DFT results

In experiments on Fe2SiO4 (Pnma), the formation enthalpy is -343.7 kcal/mol, or -2.129 eV/atom (298 K). r²SCAN+U predicts that rhombohedral iron orthosilicate [#148] has a heat of formation of -2.2 eV per atom.
r2SCAN gives tetragonal TiCoRh$_{2}$ [#123] a modulus of rigidity (G) of 96 GPa and a modulus of elasticity in tension of 252 GPa.
r2SCAN gives a (10-1)-oriented surface of monoclinic CrTiNb$_{10}$Te$_{16}$ [#6] (slab: large) a DFT-r2SCAN adsorption energy of atomic hydrogen of -0.56 eV, a DFT-r2SCAN adsorption energy of atomic nitrogen of -0.89 eV and a difference in adsorption energies (H minus N) at the r²SCAN level of 0.33 eV.
r2SCAN predicts that rhombohedral Y$_{3}$Hf$_{2}$N$_{5}$ [#166] has an atomic volume of 13 Å^3/atom.
r2SCAN predicts that tetragonal FeAl$_{2}$Te$_{4}$ [#82] has an atomic volume of 31 Å^3/atom.
r2SCAN predicts that monoclinic Mo$_{2}$CuZn$_{2}$Ge [#12] has an atomic volume of 14 Å^3/atom.
PBEsol predicts that monoclinic Sc$_{3}$CO$_{2}$ [#15] has a bulk modulus B$_{0}$ of 184 GPa.
r2SCAN gives a (320)-oriented surface of orthorhombic InAlAs$_{2}$ [#33] a surface energy per unit area of 0.6 J/m^2.
r2SCAN predicts that ThRu2P2 [Pnma] has a heat of formation of -1.1 eV per atom.
r2SCAN predicts that the (001) surface of Li3Nb2WO6 [P-1] has a vacuum work function of 5.2 eV.
HSE06 gives monoclinic Ba$_{5}$O(O$_{2}$)$_{4}$ [#12] a theoretical minimum direct energy gap of 3.80 eV, a density ρ of 5.62 g/cm^3 and a decomposition energy (negative if stable) of 2 meV atom⁻¹.
r2SCAN predicts that tetragonal Zn$_{2}$GeSiN$_{4}$ [#82] has a heat of formation of -0.6 eV per atom.
RPA, on RPBE's structures predicts that a (001)-oriented surface of tetragonal Ti$_{4}$N$_{5}$ [#87] (sites: 1) has an E$_{ads}$(H) from the RPA of -0.47 eV, an E$_{ads}$(Cl) from the RPA of -0.85 eV and an E$_{ads}$(H) − E$_{ads}$(Cl) (RPA) of 0.38 eV.
HSE06 gives K2Si7As6 [C2/m] a theoretical minimum direct energy gap of 1.52 eV.
r2SCAN predicts that triclinic PdCu$_{47}$Ge$_{6}$ [#1] has a density ρ of 9.12 g/cm^3, a decomposition energy (negative if stable) of 13 meV atom⁻¹, a cohesive energy of 3.90 eV per atom and a density of states at the Fermi level of 0.28 per eV per atom.
r2SCAN gives interstitial H in Y4RhPd15 [P4/mmm] a H–host binding energy for a single guest atom of 0.52 eV, a volume change on inserting one H atom of 1.8 Å^3 and a change in total cell magnetisation on addition of one hydrogen atom of -0.40 μB.
As measured, Bi12GeO20 (I23) has a density of 9.22 g/cm³. r²SCAN+rVV10 predicts that Bi12GeO20 [I23] has a density ρ of 9.31 g/cm^3 and a cohesive energy of 4.20 eV per atom.
Experimentally, Zn2Ge3O8 (P4332) has a volume of 10.65 Å³/atom (diffraction). r2SCAN gives trigonal Zn$_{2}$Ge$_{3}$O$_{8}$ [#147] an atomic volume of 10 Å^3/atom.
r2SCAN gives hexagonal NiCu$_{2}$Sn$_{3}$ [#193] an atomic volume of 18 Å^3/atom.
r²SCAN+U gives Ti7V8SiO28 [P1] an atomic volume of 12 Å^3/atom.
r²SCAN+rVV10 gives monoclinic Li$_{4}$CdGe$_{2}$TeS$_{6}$ [#9] an atomic volume of 22 Å^3/atom.
r2SCAN gives tetragonal ZnBeSc(PO$_{4}$)F$_{4}$ [#119] a density ρ of 3.93 g/cm^3, a decomposition energy (negative if stable) of 56 meV atom⁻¹ and a cohesive energy of 5.37 eV per atom.
r²SCAN+rVV10 gives Hf21Te6Se8 [Imm2] (no spin) an atomic volume of 22 Å^3/atom.
the study of doping limits (r²SCAN, against HSE06's band edges) gives SnBaLi₂Se₄ [I4̄2m] an E$_{F}$ − E$_{V}$ at the p-type doping limit of 0.02 eV, an n-type doping limit below the conduction band minimum of 0.55 eV and a higher of the two doping limits, each measured into the gap from its band edge of 0.55 eV.